Computed values

PBE+D3 predicts that KYTe2O6 [Pnma, No. 62] has a formation energy per atom of -1.93 eV/atom. r²SCANh predicts that PdI2O6 [Pbca, No. 61] has an a of 6.002 Å, a cell length b of 6.118 Å and a unit cell dimension c of 14.834 Å. As measured, it has a = 5.839, b = 6.037, c = 15.071 Å (293 K, diffraction, on the paper's own axes).